Calculated properties

Compound	Space group	System	Functional	Remark	Result	expt.
TiP-type zirconium monoarsenide	-	-	revPBE	-	cell volume per atom 20.8 Å^3/atom	volume = 20.16 Å³/atom (diffraction)
HfTi3Si3Ge	Pm	-	PET-OMAD-S (machine-learned potential)	-	ΔH$_f$ -0.80 eV atom⁻¹	-
orthorhombic NiSiTi	Pnma	+3% axial strain along [010] at fixed cross-section	PBE	-	D(E) averaged from about 0.4 eV below to about 0.4 eV above E$_F$ 0.616 states/eV per atom; E(ε) − E(0) 9.041 meV/atom; longitudinal stress in uniaxial tension (+) or compression (−) 7.485 GPa	-
ordered InP$_{0.5}$As$_{0.5}$	P3m1	-	GFN1-xTB (tight binding)	without LO-TO splitting	top zone-centre optical mode 345 1/cm	-
NiPt	P$\bar{6}$m2	+1.2% uniaxial deformation along [0001]	r2SCAN	-	D(E) averaged from about 0.2 eV below to about 0.2 eV above E$_F$ 1.202 states/eV per atom; average electron speed at the Fermi level 3.016 10⁵ m/s; spin polarisation in the vicinity of the Fermi level -70.20 %; largest local magnetic moment (spin contribution) 0.908 Bohr magnetons; longitudinal stress in uniaxial tension (+) or compression (−) 3.315 GPa	unstrained Ni0.5Pt0.5 (alloy, Fm-3m): ordered moment = 0.28 μB (for Ni, magnetic diffuse neutron scattering)
AlBN$_6$Sc$_4$	P3m1	-	PET-OMat-S (machine-learned potential)	-	min. optical phonon freq. at Γ (imag. as negative) -298.6 1/cm	-
Pb2BiNbO6	Pmm2	on the lattice of Ba2BiNbO6	PBEsol	-	mean distance to the closest neighbouring atom 2.080 Å; avg. NN distance at the Pb site (8 neighbors) 2.795 Å	-
ordered Mg$_{0.5}$Zn$_{0.5}$O	P$\bar{4}$m2	+1% isotropic strain within the (001) plane	PBE+D4	-	cell volume per atom 12.3 Å^3/atom	-
Ge$_2$Sb$_2$SeTe$_4$	Cm	-	MACE-MPA-0 (machine-learned potential)	-	cell volume per atom 32.0 Å^3/atom	-
ordered Ga$_{0.5}$Al$_{0.5}$As$_{0.5}$Sb$_{0.5}$	Pmm2	-3% biaxial strain parallel to (001), zero out-of-plane strain	PBE	-	min. optical phonon freq. at Γ (imag. as negative) 59.30 1/cm	-
MnCoTi2O6	R3	-	rigid-ion Morse (force field)	not the ground state	Hill-averaged shear modulus G$_H$ 71.56 GPa; Young's modulus (Voigt–Reuss–Hill average) 185.3 GPa; elastic stiffness constant C$_{11}$ 305.4 GPa; elastic stiffness constant C$_{12}$ 119.6 GPa; elastic stiffness constant C$_{13}$ 72.29 GPa; elastic stiffness constant C$_{33}$ 236.5 GPa	-
ordered Sn$_{0.75}$Ge$_{0.25}$O$_2$	Cmmm	-	revTPSS	-	theoretical VBM–CBM gap 1.06 eV	-
ordered Hf$_{0.5}$Ti$_{0.5}$O$_2$	Cmmm	-	r2SCAN	doubtful: it includes the strain energy of another functional's geometry	total energy with respect to the P$\bar{4}$m2 structure -80.84 meV/atom	-
AlTaW$_4$Zr$_2$	P4/mmm	with the lattice vectors of TaNb$_2$W$_4$Al	r2SCAN	-	mean distance to the closest neighbouring atom 2.768 Å; avg. NN distance at the Zr site (8 neighbors) 2.784 Å	-
InMg$_2$Mn	Fm$\bar{3}$m	-	r2SCAN	-	elastic stiffness constant C$_{12}$ 46.90 GPa; elastic stiffness constant C$_{44}$ 41.86 GPa; largest local magnetic moment (spin contribution) 4.041 Bohr magnetons; Voigt-Reuss-Hill Poisson ratio ν$_{VRH}$ 0.342	-
ordered Ta$_{0.5}$Nb$_{0.5}$N	Pmm2	ordered, space group Pmm2, 50% unlike pairs	r2SCAN	doubtful: it includes the strain energy of another functional's geometry	total energy with respect to the Pmm2 configuration with 17% unlike-atom pairs -2.673 meV/atom	-
PbCdSe2	Cm	-	HSE06	-	theoretical VBM–CBM gap 1.13 eV	-
SnHgSeTe	-	sheet	PBE	-	mean distance to the closest neighbouring atom 2.725 Å; geometric thickness (center to center of the outermost atoms) 2.942 Å; cell parameter a 4.434 Å; unit-cell parameter b 5.163 Å; avg. NN distance at the Hg site (3 neighbors) 2.709 Å	-
geikielite (magnesium titanate)	-	-	HSE03	-	theoretical VBM–CBM gap 4.95 eV	band gap = 3.7 eV (geikielite)
ordered Mg$_{0.25}$Zn$_{0.75}$O	P3m1	+0.5% isotropic strain within the (0001) plane	PBE	-	E(ε) − E(0) 0.355 meV/atom; mean in-plane normal stress in the tension-positive convention 1.015 GPa	-
BiO$_6$Ru$_2$Ti	R3	+3% biaxial strain parallel to (11$\bar{2}$0), zero out-of-plane strain	vdW-DF-cx	-	net magnetization 0.10 Bohr magnetons per atom	-
O$_4$SiTe	Cmmm	under 5 GPa	PBE	-	longest center-to-vertex distance in the O coordination polyhedron 1.871 Å; ΔV/V -2.493 %	-
Si5GeN8	Pm	-2.4% uniaxial strain along [010]	PBEsol	-	cell parameter a 7.715 Å; unit-cell parameter b 2.868 Å; c-axis lattice parameter 7.738 Å; mass per unit volume 3.634 g/cm³; mean distance to the closest neighbouring atom 1.733 Å; shortest N–X distance (X in the first shell) 1.717 Å	-
Cu$_3$SSe$_2$	Cmcm	-	MACE-MPA-0 (machine-learned potential)	-	cell volume per atom 19.1 Å^3/atom	-
ordered Sn$_{1.5}$Ge$_{1.5}$N$_4$	C2	+0.5% uniaxial deformation along [100]	r2SCAN	-	longest center-to-vertex distance in the Sn coordination polyhedron 2.072 Å; mean ε$_{trans}$ -0.120 %	-
CuNiRu$_2$	Pmmm	+3% isotropic strain within the (001) plane	PET-OMat-S (machine-learned potential)	-	cell volume per atom 13.0 Å^3/atom	-
CO$_2$Ti$_2$	I$\bar{4}$m2	under 3 GPa	PBEsol	without LO-TO splitting	top zone-centre optical mode 728 1/cm	-
CuAl2-type chromium diantimonide	-	moments aligned ferromagnetically	PBE	-	net magnetization 0.69 Bohr magnetons per atom	CrSb2 (I4/mcm): saturation moment per atom = 0.4 μB (saturation moment)
Au$_7$Cu	C2/m	-	PBE+D3	doubtful: it includes the strain energy of another functional's geometry	ΔH$_f$ -0.06 eV atom⁻¹	-
HfZrO4	Cmmm	-	r2SCAN	-	cell volume per atom 12.6 Å^3/atom	-
gray selenium	-	-	TPSS	without LO-TO splitting	top zone-centre optical mode 221 1/cm	highest zone-centre phonon = 237 cm⁻¹ (trigonal selenium, single crystal, A1, Raman)
cobalt mononitride	F$\bar{4}$3m	-	PBE	without LO-TO splitting	top zone-centre optical mode 609 1/cm	-